Computed values

Calculations on wolframite-type nickel tungsten oxide ((001) plane strained biaxially by -1.5%) with PBE yield a volume of 10.7 Å³/atom. As measured, unstrained NiWO4 (P2/c) has a volume of 10.65 Å³/atom (diffraction).

With PBE+U, we obtain for Na6TiCr2F18 (No. 150) a volume of 14.4 Å³/atom.